- manganese selenophosphate in #148: rev-vdW-DF2 spin moment of manganese 4.15 μ_B [experiment: ordered moment 4.74 μB (for Mn, 4.2 K, neutron powder diffraction)]
- rhombohedral bismuth triselenide: GGA-PBE theoretical lowest direct bandgap 0.74 eV [experiment: band gap 0.27 eV (tetradymite, 298 K)]
- holmium diboride in #191: RPBE enthalpy of formation -0.57 eV per atom
- AlB2-type VB2 in P6/mmm: revPBE bulk modulus B0 275 GPa [experiment: bulk modulus 262 GPa (high-pressure X-ray diffraction)]